DFT results

Within vdW-DF-cx, Sn4Se3Te in Cmmm (+1.2% biaxial strain in the (010) plane) is found to have a theoretical band gap of 0.00 eV.
Within PBEsol, K4Mg2SnSi in Amm2 (remark: doubtful: the gap is so narrow that the bands may be crossed or inverted) is found to have a theoretical band gap of 0.14 eV.
SrVF6 in R-3m (using the BaVF6 cell parameters) was studied in r2SCAN, where its theoretical band gap equals 0.75 eV.
MnRhCoSi in F-43m (ε_biax = -1% in the (001) plane) was studied in HSE06, where its theoretical band gap equals 0.00 eV.
Within MGGAC, Ni4Cu3Zn in I4/mmm (-1.6% biaxial strain in the (100) plane) is found to have a theoretical band gap of 0.00 eV.
Within LDA+U, Pb2TiSnO6 in Pmm2 (on the lattice of Ba2TiSnO6) is found to have a theoretical band gap of 2.20 eV.
rosiaite-type PbSb2O6 (under 2.5 GPa) was studied in PBEsol, where its theoretical band gap equals 1.93 eV. Measurements on PbSb2O6 (P-31m) at ambient pressure find a band gap of 3.54 eV (powder, UV-vis diffuse reflectance).
ScP in Fm-3m (on the lattice of GaP) was studied in HSE06, where its theoretical band gap equals 0.00 eV. As measured, unstrained ScP (Fm-3m) has a band gap of 1.1 eV.
Within HSE06, Pt2Ni3In4 in P3m1 is found to have a theoretical band gap of 0.00 eV.
Within HSEsol, AgAu7CuSn2 in Cm (ε_[100] = -1.5%, uniaxial) is found to have a theoretical band gap of 0.00 eV.
Within mBEEF, Ta2FeSi2 in P4/mbm is found to have a theoretical band gap of 0.00 eV.
Within PBEsol, Li3SbO4 in C2/m is found to have a theoretical band gap of 2.59 eV.